DFT results

- LiIn2AsSe2 [I-4m2]: r2SCAN meta-GGA calculated bandgap 1.03 eV
- triclinic Th3Y5B20 (-111) surface [P1, No. 1]: r2SCAN meta-GGA surface energy σ 1.61 J/m²
- tetragonal Pt2MgSc [P4/mmm, No. 123]: r2SCAN+rVV10 elastic shear modulus 51 GPa, elastic modulus 137 GPa
- In5S7 [C2/m]: r2SCAN meta-GGA λ × mean-squared phonon energy from r2SCAN (SOC correction included, if any) 122 meV², r2SCAN logarithmically averaged phonon energy ħω_log, with the spin-orbit coupling correction if any 11.9 meV
- tetragonal V2ZnMg2O8 [I-4, No. 82]: HSE06 hybrid DFT calculated minimum direct band gap 4.89 eV, density 3.84 g/cc, decomposition energy (negative if stable) 23 meV atom⁻¹
- Ir3Te8 [P2/m]: r2SCAN, from the optical spectrum ħω_p (Drude) 2.37 eV
- monoclinic Co2Hf6O [C2/m, No. 12]: r2SCAN meta-GGA formation enthalpy -0.80 eV atom⁻¹
- monoclinic AlScDy2TeSe5 [Cm, No. 8]: r2SCAN+D4 formation enthalpy -1.71 eV atom⁻¹
- Ta3Be2GaC [Fd-3m]: GGA-PBEsol bulk modulus B0 204 GPa
- hexagonal ReHfC2 [P63/mmc, No. 194]: r2SCAN meta-GGA (remark: the magnetic order is undecided) net magnetic moment μ 0.10 μ_B/atom
- wurtzite MgTe [P63mc]: r2SCAN meta-GGA mean atomic volume 33.8 Å³ per atom; vs measured: volume 32.42 Å³/atom (diffraction)
- rhombohedral PtOs3YbSb12 [R-3, No. 148]: r2SCAN meta-GGA formation enthalpy -0.29 eV atom⁻¹
- hexagonal ZnCsSb [P63/mmc, No. 194], temperature: 600, bands: hse06, carriers: holes, doping: 19: r2SCAN's bands fitted to HSE06's (with spin-orbit coupling) Eg used (HSE06+SOC) 0.91 eV
- rhombohedral TiGeO3 [R-3, No. 148]: r2SCAN meta-GGA bulk modulus B0 37 GPa
- orthorhombic SnMnN2 [Pna21, No. 33]: r2SCAN meta-GGA mean atomic volume 14.1 Å³ per atom
- orthorhombic CdBaSiO4 [Ama2, No. 40]: r2SCAN meta-GGA net magnetic moment μ 0.00 μ_B/atom
- rhombohedral SnCu2S4 [R-3m, No. 166]: r2SCAN meta-GGA elastic shear modulus 32 GPa, elastic modulus 84 GPa
- orthorhombic PaO2Br [Cmcm, No. 63]: r2SCAN meta-GGA mean atomic volume 22.1 Å³ per atom
- tetragonal Al2Zn2Ag7Ni5Ge2 [P4/mmm, No. 123]: r2SCAN meta-GGA formation enthalpy -0.19 eV atom⁻¹
- tetragonal SnZnK2Se4 [I-42m, No. 121]: DD-r2SCANH with spin-orbit coupling calculated bandgap 3.23 eV
- orthorhombic AlB3O6 [Pnma, No. 62]: HSE06 hybrid DFT calculated minimum direct band gap 7.53 eV
- rhombohedral Bi2BaO4 [R-3m, No. 166]: HSE06+D3 net magnetic moment μ 0.00 μ_B/atom
- orthorhombic W4Ta5B2 [Pmmn, No. 59]: r2SCAN meta-GGA density 17.06 g/cc, decomposition energy (negative if stable) 19 meV atom⁻¹, E_coh per atom 8.02 eV atom⁻¹, DOS at the Fermi level 0.42 per eV per atom
- AcAs [Fm-3m]: r2SCAN+rVV10 elastic shear modulus 42 GPa, elastic modulus 104 GPa